Simulation summary

Compound	Symmetry	System	experiment	Method	Remark	Result
C12H8Br2CuN4	P-1, triclinic	-	-	vdW-DF-cx	doubtful: the run may have ended in a false, metastable or unconverged electronic or spin state	maximum site-projected spin moment 0.000 μ_B
VMo3	Fm-3m, cubic	at a pressure of 2.5 GPa	-	r²SCAN	-	theoretical electronic band gap 0.00 eV
C14H24Sn2	C2/m	on the lattice of C14H24Ge2	-	HSE06+D3	doubtful	effective mass of electrons 1.91 mₑ
Au3Ag6Sn2Bi	P3m1	-	-	HSE	-	volume 20.0 Å3/atom
Au3AsSe4	P-43m, cubic	-	-	MS2	doubtful: it includes the strain energy of another functional's geometry	formation energy per atom 0.19 eV per atom
Na2ScTiS4	P2/m, monoclinic	-	-	HSE	-	maximum site-projected spin moment 0.868 μ_B
ZrRu3Ge2Si2	Pm, monoclinic	-	-	HSE	-	N(E) within ~0.2 eV of EF 0.350 states/eV per atom
wolframite InTaO4	-	(001) biaxial strain, ε = +0.5%	-	GGA-PBEsol	-	directionally averaged hole effective mass (harmonic mean) 1.984 mₑ; strain energy Es 0.442 meV per atom; average of the two in-plane principal stresses (tension taken as positive) 1.414 GPa
RuCo2Pt5Ni2	P2/m, monoclinic	-	-	SevenNet-0 (machine-learned potential)	-	minimum optical phonon frequency ω_min at the Γ point (imaginary modes negative) 25.49 1/cm
Sr2ScNbO6	I4/m	-	-	evGW0@r2SCAN	-	theoretical electronic band gap 5.07 eV
Pb2FeTaO6	P4/mmm, tetragonal	-	-	r²SCAN	not the ground state	spectral reflectance at 589 nm 22.73 %; real part of the complex refractive index at 589 nm 2.821; Im(ñ) at 589 nm 0.043; real part of the complex refractive index at 193 nm 2.048; Im(ñ) at 193 nm 1.919
Na2AgPd3Al4	P-4m2, tetragonal	-	-	PET-OMAD-S (machine-learned potential)	doubtful: it relaxed to a cell whose proportions differ from the given one's by over 8%	minimum optical phonon frequency ω_min at the Γ point (imaginary modes negative) 49.83 1/cm
CoPt3	C2/m	spins parallel	CoPt3 (Pm-3m): volume 14.06 Å³/atom (diffraction)	r²SCAN	-	volume 14.5 Å3/atom
La4IrRh3Au2	Cm, monoclinic	+2.25% [100] uniaxial strain	-	r²SCAN	-	longest La bond length in the first coordination shell 3.499 Å; mean lateral strain ε_lat -0.771 %
LiVTe2	P6_3/mmc, hexagonal	-	-	mTASK	-	directionally averaged hole effective mass (harmonic mean) 1.363 mₑ
Mn5Fe2Pt3	P4/mmm, tetragonal	-	-	optB88-vdW	-	theoretical electronic band gap 0.00 eV
LaNiGe	P63/mmc	-	-	r²SCAN	-	formation energy per atom -0.77 eV per atom
Li3LaAs2	P-3m1	-	-	LDA	-	theoretical electronic band gap 0.35 eV
NpSe	Fm-3m	-	ordered moment 1.3 μB (for Np)	LDA	-	N(E) within ~0.2 eV of EF 3.645 states/eV per atom; Fermi velocity averaged over the Fermi surface 0.980 10⁵ m/s; spin polarization near EF 81.10 %; maximum site-projected spin moment 3.653 μ_B
FeCo4In5	P4/mmm, tetragonal	-	-	optPBE-vdW	-	net magnetization 0.30 μB/atom
Zr3TiC2In2	P3m1, trigonal	-	-	PET-MAD-S 1.6 (machine-learned potential)	-	minimum optical phonon frequency ω_min at the Γ point (imaginary modes negative) 57.48 1/cm
TiNb3Ga4	Pmm2	-	-	PET-OMat-S (machine-learned potential)	-	volume 16.7 Å3/atom
Ni7Zn	Fm-3m, cubic	-	-	r²SCAN	doubtful	volume 10.8 Å3/atom
Cd3S2Se	R3m, rhombohedral	-	-	N12	-	theoretical electronic band gap 0.92 eV